Calculated properties

Q: What does r²SCAN+D3(BJ) give for C22I14 (C2/m, monoclinic)?
A: The volume per atom is 24.3 Å^3/atom.

Q: What does DFT (PBEsol) give for ordered Sn0.2Ge0.8Se (Immm, orthorhombic) (uniaxial [001] strain of -1%)?
A: The volume per atom is 22.4 Å^3/atom.

Task: estimate the DFT (PBEsol) result for intermetallic Mn3Fe3Pt2Ni2 (P4mm, tetragonal) (pressure: 3 GPa).
Answer: volume per atom 12.0 Å^3/atom

Task: estimate the hybrid DFT (HSE06) result for CaMg5AlGa (C2/c).
Answer: volume per atom 23.7 Å^3/atom

Q: What does EAM (force field) give for Ta6PdAu (P4/mmm)?
A: The volume per atom is 18.1 Å^3/atom.

Task: estimate the rVV10 result for C10H8N2O2 (P21/c).
Answer: volume per atom 9.7 Å^3/atom

Task: estimate the DFT (r2SCAN) result for intermetallic Cu3AuAg6 (C2, monoclinic).
Answer: volume per atom 15.7 Å^3/atom

Task: estimate the PET-OMat-S (machine-learned potential) result for MgPb2ZnS4 (I-4) (remark: doubtful: it relaxed to a cell whose proportions differ from the given one's by over 8%).
Answer: volume per atom 28.0 Å^3/atom

Q: What does MACE-MPA-0 (machine-learned potential) give for Mg2Zn3Se4Te (Imm2, orthorhombic)?
A: The volume per atom is 26.3 Å^3/atom.

Q: What does PET-OMAD-S (machine-learned potential) give for intermetallic Hf2V3Rh (R-3m, rhombohedral)?
A: The volume per atom is 15.7 Å^3/atom.

Q: What does DFT (PBEsol) give for ScSbS (P4/nmm, tetragonal)?
A: The volume per atom is 21.1 Å^3/atom.

Task: estimate the DFT (PBEsol) result for Sn7S5Se2 (C2/m, monoclinic).
Answer: volume per atom 24.4 Å^3/atom

Task: estimate the AM05 result for intermetallic Li2PdAl (F-43m, cubic).
Answer: volume per atom 13.8 Å^3/atom
When it is measured, the volume is 13.72 Å³/atom (diffraction).

Task: estimate the BEEF-vdW result for intermetallic Ca2Ni2Al (Immm, orthorhombic).
Answer: volume per atom 20.2 Å^3/atom

Q: What does r²SCAN+D3(BJ) give for C6H8FNO2 (P41) (remark: doubtful: the cell isn't fully relaxed)?
A: The volume per atom is 8.1 Å^3/atom.
When it is measured, the volume is 8.45 Å³/atom (150 K, diffraction).

Q: What does DFT (r2SCAN) give for In3PAsSb (Pm, monoclinic) (-1% equibiaxial strain in (001))?
A: The volume per atom is 29.2 Å^3/atom.

Task: estimate the HSE06+D3 result for β-InSe (P63/mmc).
Answer: volume per atom 30.3 Å^3/atom

Q: What does rev-vdW-DF2 give for CrP2Se6 (R3, rhombohedral)?
A: The volume per atom is 24.0 Å^3/atom.

Task: estimate the hybrid DFT (HSE06) result for BaSe2O (P-421m, tetragonal).
Answer: volume per atom 26.4 Å^3/atom

Q: What does r²SCAN+SOC give for ordered InP0.5Sb0.5 (P-4m2, tetragonal) (pressure: 4.5 GPa)?
A: The volume per atom is 22.8 Å^3/atom.

Task: estimate the DFT (PBEsol) result for intermetallic Sr4AuCd3 (Pmm2, orthorhombic) (remark: doubtful: it relaxed to a cell whose proportions differ from the given one's by over 8%).
Answer: volume per atom 32.4 Å^3/atom

Q: What does rev-vdW-DF2 give for niobium vanadium tin selenide (Nb2VSnSe8) (P3m1, trigonal)?
A: The volume per atom is 22.7 Å^3/atom.

Q: What does BEEF-vdW give for hafnium lead carbide (Hf3PbC2) (P63/mmc, hexagonal)?
A: The volume per atom is 16.3 Å^3/atom.

Task: estimate the SOGGA result for Ga4C3 (R-3m).
Answer: volume per atom 12.1 Å^3/atom

Q: What does PET-MAD-S 1.6 (machine-learned potential) give for intermetallic BaPdSn2 (Pnma, orthorhombic)?
A: The volume per atom is 27.0 Å^3/atom.

Q: What does r²SCAN+rVV10 give for Pb2SiC (R3m, rhombohedral) (pressure: 0.5 GPa)?
A: The volume per atom is 21.2 Å^3/atom.

Q: What does PET-OMAD-S (machine-learned potential) give for titanium molybdenum germanide (Ti2MoGe6) (C222, orthorhombic)?
A: The volume per atom is 15.2 Å^3/atom.

Task: estimate the DFT (r2SCAN) result for platinum lead silicide (Pt2PbSi2) (P63/mmc, hexagonal).
Answer: volume per atom 18.6 Å^3/atom

Task: estimate the DFT (r2SCAN) result for D022 VPd3 (I4/mmm) (remark: not the ground state).
Answer: volume per atom 14.5 Å^3/atom
Experiment gives VPd3 (I4/mmm) a volume of 14.34 Å³/atom (diffraction).

Task: estimate the PET-OMAD-S (machine-learned potential) result for NiSbSn (R-3m, rhombohedral) (-1.5% equibiaxial strain in (0001)).
Answer: volume per atom 20.4 Å^3/atom

Q: What does PET-OMat-S+D3(BJ) (machine-learned potential) give for C4H12Si (Pnma, orthorhombic)?
A: The volume per atom is 9.2 Å^3/atom.

Q: What does rev-vdW-DF2 give for Hf3SSe3Te2 (P3m1, trigonal)?
A: The volume per atom is 26.0 Å^3/atom.